Simulation summary

## Na2MnCl4 (Pbam), spins ferromagnetic
PBE results
length of lattice vector a: 6.953 Å
lattice parameter b: 12.02 Å
cell parameter along the c axis: 3.865 Å
density: 2.495 g/cc
average nearest-neighbor distance ⟨dNN⟩: 2.619 Å
lab value: Na2MnCl4 (Pbam): a = 6.93, b = 11.86, c = 3.86 Å (diffraction, on the paper's own axes); Na2MnCl4 (Sr2PbO4 type, Pbam): density = 2.54 g/cm³ (single crystal, X-ray density)

## CaSnCl4 (P4/nmm), at 4 GPa
rev-vdW-DF2 results
length of lattice vector a: 5.129 Å
cell parameter along the c axis: 10.26 Å
density: 3.699 g/cc
average nearest-neighbor distance ⟨dNN⟩: 2.715 Å
minimum first-shell distance around Ca: 2.845 Å
longest Ca–X distance (X = first-shell neighbor): 2.995 Å

## MnFe6Pt2Ni (P4mm)
PBEsol results
remark: doubtful
length of lattice vector a: 2.651 Å
cell parameter along the c axis: 16.90 Å
density: 11.73 g/cc
average nearest-neighbor distance ⟨dNN⟩: 2.500 Å

## Ta2VC3 (P-3m1, no. 164)
PBE results
length of lattice vector a: 3.115 Å
cell parameter along the c axis: 7.528 Å
density: 11.79 g/cc
average nearest-neighbor distance ⟨dNN⟩: 2.178 Å

## Ge2SiC (P3m1, no. 156)
rev-vdW-DF2 results
length of lattice vector a: 3.029 Å
cell parameter along the c axis: 8.351 Å
density: 4.639 g/cc
average nearest-neighbor distance ⟨dNN⟩: 2.064 Å
minimum first-shell distance around C: 1.852 Å
longest C–X distance (X = first-shell neighbor): 2.035 Å

## Nb5N6 (P6_3/mcm, no. 193), (11-20) biaxial strain, ε = -2%
r2SCAN results
length of lattice vector a: 5.149 Å
cell parameter along the c axis: 10.20 Å
density: 7.652 g/cc
average nearest-neighbor distance ⟨dNN⟩: 2.118 Å
minimum first-shell distance around Nb: 2.097 Å
longest Nb–X distance (X = first-shell neighbor): 2.197 Å
lab value: unstrained Nb5N6 (P63/mcm): a = 5.193, c = 10.38 Å (diffraction)

## K2ZnO2 (Immm, no. 71)
PBEsol results
length of lattice vector a: 3.098 Å
lattice parameter b: 5.254 Å
cell parameter along the c axis: 10.70 Å
density: 3.347 g/cc
average nearest-neighbor distance ⟨dNN⟩: 2.261 Å
lab value: K2ZnO2 (Ibam): density = 3.45 g/cm³ (single crystal, X-ray density)

## Ba2TiSnO6 (P4/mmm, no. 123)
PBEsol results
length of lattice vector a: 4.054 Å
cell parameter along the c axis: 8.070 Å
density: 6.726 g/cc
average nearest-neighbor distance ⟨dNN⟩: 2.158 Å

## AlBN2 (P3m1, no. 156)
PBE+D3(BJ) results
length of lattice vector a: 2.864 Å
density: 2.255 g/cc
average nearest-neighbor distance ⟨dNN⟩: 1.656 Å

## Sr2FeSbO6 (C2/m, no. 12)
PBE+U results
length of lattice vector a: 9.803 Å
lattice parameter b: 5.664 Å
cell parameter along the c axis: 5.701 Å
conventional-cell β: 125.5 deg

## Ba3BPO3 (P6_3/mmc, no. 194)
PBEsol results
length of lattice vector a: 5.467 Å
cell parameter along the c axis: 13.37 Å
density: 4.815 g/cc
average nearest-neighbor distance ⟨dNN⟩: 2.129 Å
lab value: a = 5.502, c = 13.506 Å (diffraction)

## Nb2O3Se (P3m1, no. 156), (0001) biaxial strain, ε = -1.5%
PBE+D3(BJ) results
length of lattice vector a: 3.019 Å
cell parameter along the c axis: 10.50 Å
density: 6.267 g/cc
average nearest-neighbor distance ⟨dNN⟩: 2.159 Å
minimum first-shell distance around O: 2.043 Å
longest O–X distance (X = first-shell neighbor): 2.349 Å

## K2AgLuCl6 (Fm-3m, no. 225), 2 GPa
PBE results
length of lattice vector a: 10.38 Å
density: 3.405 g/cc
average nearest-neighbor distance ⟨dNN⟩: 2.782 Å
minimum first-shell distance around K: 3.671 Å
longest K–X distance (X = first-shell neighbor): 3.671 Å
dilatation ΔV/V: -6.404 %

## Ga2TeSe (P3m1), at 8 GPa
PBE+D3(BJ) results
length of lattice vector a: 3.764 Å
cell parameter along the c axis: 30.17 Å
density: 6.207 g/cc
average nearest-neighbor distance ⟨dNN⟩: 2.440 Å
minimum first-shell distance around Ga: 2.356 Å
longest Ga–X distance (X = first-shell neighbor): 2.573 Å

## Ti2Ta3Nb3C4 (P3m1, no. 156), -0.5% [0001] uniaxial strain
r2SCAN results
length of lattice vector a: 3.107 Å
cell parameter along the c axis: 19.67 Å
density: 9.752 g/cc
average nearest-neighbor distance ⟨dNN⟩: 2.177 Å
minimum first-shell distance around C: 2.156 Å
longest C–X distance (X = first-shell neighbor): 2.193 Å

## M-YTaO4 (C2/c)
PBEsol results
length of lattice vector a: 6.939 Å
lattice parameter b: 10.90 Å
cell parameter along the c axis: 5.039 Å
density: 7.652 g/cc
average nearest-neighbor distance ⟨dNN⟩: 1.961 Å
conventional-cell β: 130.5 deg
lab value: b = 10.931 Å (powder X-ray diffraction, on the paper's own axes); YTaO4 (phase not stated): density = 7.5 g/cm³ (Nb-activated phosphor)